DFT results

compound, symmetry, system, measured, method, remark, result
Ag1 Cu1 In2 S4, P1, -, -, HSEsol, -, computed band gap 0.46 eV
C18H4Br4N4S4, P-1, at 2 GPa, -, HSE06+D3, -, volume 13.3 Å³/atom
O1 Sc2 Y6, Fm-3m, -, -, r²SCAN, -, formation energy -0.65 eV/atom
Ge1 Pb1 Pt5, P4/mmm, -, -, r²SCAN, -, density of states within about 0.2 eV of the Fermi level 0.138 states/eV per atom; shear modulus (Hill average) 59.72 GPa; Young's modulus (Hill average) 162.5 GPa; elastic constant C11 263.7 GPa; elastic constant C12 185.5 GPa; elastic constant C13 147.9 GPa
As1 Bi5 Ga6, R3, -, -, PBEsol, -, density of states within about 0.4 eV of the Fermi level 0.108 states/eV per atom
Au1 Cu4 Ru1, Pmmm, -, -, PET-OMat-S (machine-learned potential), -, shear modulus (Hill average) 39.14 GPa; Young's modulus (Hill average) 108.3 GPa; Poisson's ratio (Hill average) 0.383; longitudinal speed of sound in a polycrystal 4.244 km/s; transverse speed of sound in a polycrystal 1.847 km/s; elastic Debye temperature 262.0 K
Co1 Fe1 Ge1 Mo1, F-43m, -, -, MACE-MPA-0 (machine-learned potential), -, formation energy 0.04 eV/atom
Co1 O8 Sr4 Ti1, Cmmm, under 4 GPa pressure, -, HSE06, -, magnetic moment 0.07 μB/atom
Cl7 Fe1 S1, P1, -, -, rev-vdW-DF2, -, magnetic moment 0.56 μB/atom
N4 Nb1 Ti1 V2, P4/mmm, under biaxial strain of +1% in the (110) plane, -, GFN1-xTB (tight binding), -, "energy relative to the unstrained cell 1.175 meV/atom; mean in-plane stress, positive in tension 2.170 GPa"
Bi2 Se2 Te1, R3m, under biaxial strain of +2% in the (0001) plane, "unstrained Bi2 Se2 Te1 (alloy, R-3m): band gap 0.25 eV (ARPES at 10-80 K)", LDA, -, computed band gap 0.29 eV
delafossite LaCuO2, R-3m, -0.8% biaxial strain in the (10-10) plane, -, r²SCAN, -, electron effective mass 0.72 m_e
MnB4, Pnnm, +1.5% uniaxial strain along [001], unstrained MnB4 (C2/m): volume 7.33 Å³/atom (diffraction), PBEsol, -, volume 7.2 Å³/atom
Mo3 Re1 S1 Se7, Pm, -, -, rev-vdW-DF2, -, formation energy -0.58 eV/atom
Mg1 Nb1 Ru2, Fm-3m, -, -, HSE06, -, computed band gap 0.00 eV
Ba1 I1 P1 Zr1, R3m, -, -, MACE-MPA-0 (machine-learned potential), without LO-TO splitting, highest zone-center phonon 264 cm-1